DFT results

| formula | space group | system | measured | functional | result |
|---|---|---|---|---|---|
| ScAlSi | P-62m | - | - | PET-OMAD-S (machine-learned potential) | lowest optical phonon at the zone centre (negative if imaginary) 133.3 cm⁻¹ |
| Sr<sub>2</sub>CaMoO<sub>6</sub> | C2/m | - | - | r²SCAN | lowest optical phonon at the zone centre (negative if imaginary) 70.62 cm⁻¹ |
| MgCdZn<sub>2</sub>Se<sub>4</sub> | P-42m | - | - | PET-MAD-S 1.6+D3(BJ) (machine-learned potential) | lowest optical phonon at the zone centre (negative if imaginary) 54.88 cm⁻¹; mean lattice thermal conductivity at 300 K 8.704 W/(m K); lattice thermal conductivity across the c axis at 300 K 8.705 W/(m K); lattice thermal conductivity along the c axis at 300 K 8.701 W/(m K); mean lattice thermal conductivity at 300 K with a single isotope of each element 9.052 W/(m K) |
| Ge<sub>3</sub>Sn<sub>3</sub>S<sub>4</sub>Se<sub>2</sub> | P3m1 | - | - | PET-OMat-S (machine-learned potential) | lowest optical phonon at the zone centre (negative if imaginary) 27.69 cm⁻¹ |
| TiNbMo<sub>4</sub> | P-3m1 | - | - | HISS | lowest optical phonon at the zone centre (negative if imaginary) 179.1 cm⁻¹ |
| indium oxide | Pbcn | +1.5% strain along the [010] axis, no transverse cell relaxation | unstrained In2O3 (Ia-3): electronic permittivity 4.5, refractive index 2.0778 (at 643.8 nm, minimum-deviation prism) | r²SCAN | lowest optical phonon at the zone centre (negative if imaginary) 96.58 cm⁻¹; mean electronic relative permittivity 4.755; long-wavelength refractive index (mean over directions) 2.181 |
| Ti3Ru2CoAl3 | P-62m | - | - | r²SCAN | lowest optical phonon at the zone centre (negative if imaginary) 122.4 cm⁻¹ |
| Au2Ag3 | C2/m | - | - | EAM (force field) | lowest optical phonon at the zone centre (negative if imaginary) 84.10 cm⁻¹ |
| SrNiLiGa | R3m | - | - | HSE | lowest optical phonon at the zone centre (negative if imaginary) 74.13 cm⁻¹ |
| HfTiGe<sub>2</sub> | R-3m | - | - | PET-MAD-S 1.6 (machine-learned potential) | lowest optical phonon at the zone centre (negative if imaginary) 154.6 cm⁻¹ |
| Hf2Mo | Cmcm | -1% uniaxial strain along [010] | - | r²SCAN | lowest optical phonon at the zone centre (negative if imaginary) 68.84 cm⁻¹ |
| Cd<sub>2</sub>GeSiAs<sub>4</sub> | I-4 | - | - | PET-OMAD-S (machine-learned potential) | lowest optical phonon at the zone centre (negative if imaginary) 42.00 cm⁻¹ |
| CrRh4 | I4/m | - | - | PET-OMat-S (machine-learned potential) | lowest optical phonon at the zone centre (negative if imaginary) 147.0 cm⁻¹ |
| BeCd<sub>3</sub>Te<sub>4</sub> | R3m | - | - | r²SCAN | lowest optical phonon at the zone centre (negative if imaginary) 24.28 cm⁻¹; mean electronic relative permittivity 7.361; long-wavelength refractive index (mean over directions) 2.713 |
| Hf3Nb5Ru4 | I4/mmm | -2% uniaxial strain along [001] | - | SevenNet-l3i5 (machine-learned potential) | lowest optical phonon at the zone centre (negative if imaginary) -26.88 cm⁻¹ |
| LaPtSi | I4<sub>1</sub>md | (001) plane strained biaxially by -1% | - | PET-OMat-S (machine-learned potential) | lowest optical phonon at the zone centre (negative if imaginary) 65.11 cm⁻¹ |
| cubic CaTiO3 | Pm-3m | - | - | DFT-LDA | lowest optical phonon at the zone centre (negative if imaginary) -144.1 cm⁻¹ |
| Ba<sub>2</sub>Ni<sub>2</sub>In | R-3m | P = 4 GPa | - | GGA-PBEsol | lowest optical phonon at the zone centre (negative if imaginary) 31.39 cm⁻¹ |
| Ag<sub>2</sub>BiAsO<sub>6</sub> | C2 | ε_[100] = -1.2%, uniaxial | - | PET-OMat-S (machine-learned potential) | lowest optical phonon at the zone centre (negative if imaginary) 57.88 cm⁻¹ |
| In<sub>3</sub>Al<sub>2</sub>P<sub>3</sub>As<sub>2</sub> | Imm2 | - | - | r²SCAN | lowest optical phonon at the zone centre (negative if imaginary) 48.96 cm⁻¹ |
| Ta3V2CN4 | P-6m2 | - | - | PET-OMat-S (machine-learned potential) | lowest optical phonon at the zone centre (negative if imaginary) 81.76 cm⁻¹ |
| rock-salt hafnium carbide | Fm-3m | ε_[110] = +1%, uniaxial | - | r²SCAN | lowest optical phonon at the zone centre (negative if imaginary) 405.8 cm⁻¹; electron-phonon coupling constant λ 0.198; electrons' mean free path at 300 K 22.82 nm |
| ZrHfPt | P4/nmm | - | - | r²SCAN | lowest optical phonon at the zone centre (negative if imaginary) 69.10 cm⁻¹ |
| TaCo<sub>2</sub>As<sub>2</sub> | P-3m1 | using the TaCo<sub>2</sub>P<sub>2</sub> cell parameters | - | PET-OMat-S (machine-learned potential) | lowest optical phonon at the zone centre (negative if imaginary) 153.2 cm⁻¹ |